Simulation summary

compound & space group & system & theory & remark & result & lab value \\
\hline
RbRhTe$_2$ & R3m & - & PET-MAD-S 1.6+D3(BJ) (machine-learned potential) & - & bulk modulus B 48 GPa & - \\
AsBi$_3$Se$_2$Te$_4$ & Cm & - & HSE06+D3(BJ) & - & computed direct band gap 0.322 eV; direction-averaged hole mass m$_h$ (harmonic mean) 0.115 m0 & - \\
ordered MgSe$_{0.5}$Te$_{0.5}$ & R-3m & under 4 GPa pressure & PET-OMAD-S (machine-learned potential) & - & average κ$_L$ at room temperature 5.088 W/(m K); in-plane (⊥ c) lattice thermal conductivity at room temperature 4.833 W/(m K); lattice contribution to the c-axis thermal conductivity at room temperature 5.598 W/(m K); direction-averaged lattice contribution to the thermal conductivity at room temperature with every element isotopically pure 5.232 W/(m K) & - \\
L12 Rh$_3$Sc & - & - & sX-LDA & - & computed bandgap energy 0.00 eV & - \\
CuInO$_8$W$_2$ & C2/c & - & hybrid DFT (HSE06) & - & atomic volume 11.8 A^3/atom & volume = 11.68 Å³/atom (diffraction) \\
C40 CrSi2 & P6222 & -0.5% biaxial strain in the (0001) plane & DFT (LDA) & - & computed direct band gap 0.545 eV & unstrained CrSi2 (P6222): smallest direct gap = 0.67 eV (optical absorption) \\
magnesium fluoride & Pbcn & - & WC & doubtful: it includes the strain energy of another functional's geometry & total energy with respect to the rutile-type structure 7.21 meV per atom & - \\
ordered Ba$_{0.25}$Ca$_{0.75}$Si$_2$ & R32 & - & r2SCAN+rVV10+SOC & - & atomic volume 22.3 A^3/atom & - \\
Ti8CN & Fm-3m & - & DFT-PBEsol & without LO-TO splitting & highest optical phonon frequency at Γ 630 cm⁻¹ & - \\
Ti2PdAu & Fm-3m & - & DFT-PBEsol & - & density of states within about 0.2 eV of the Fermi energy 1.616 states/eV per atom; average Fermi velocity 2.805 10⁵ m/s & - \\
Ag$_2$CsKS$_4$Zr & P2 & (010) plane strained biaxially by +2.4% & DFT-PBEsol & - & atomic volume 27.9 A^3/atom & - \\
Se$_2$Te$_2$TiZr & P2/m & - & rVV10 & - & a-axis lattice constant 6.507 Å; b 3.802 Å; unit-cell parameter c 6.601 Å; theoretical density 5.623 g/cm³; average nearest-neighbour interatomic distance 2.702 Å; interaxial angle β in the conventional cell 93.01 deg & - \\
BaLaSi$_2$ & Cmcm & - & r2SCAN+D3(BJ) & - & formation energy -0.68 eV atom⁻¹ & - \\
MgO$_3$Pd$_2$ & C2/m & using the MgNi$_2$O$_3$ cell parameters & optB88-vdW & - & density of states within about 0.4 eV of the Fermi energy 0.411 states/eV per atom & - \\
YFBr2 & P63/mmc & - & r2SCAN+D3(BJ) & without LO-TO splitting & highest optical phonon frequency at Γ 353 cm⁻¹ & - \\
H$_6$IrNaPb & P3m1 & - & DFT (LDA) & - & atomic volume 10.6 A^3/atom & - \\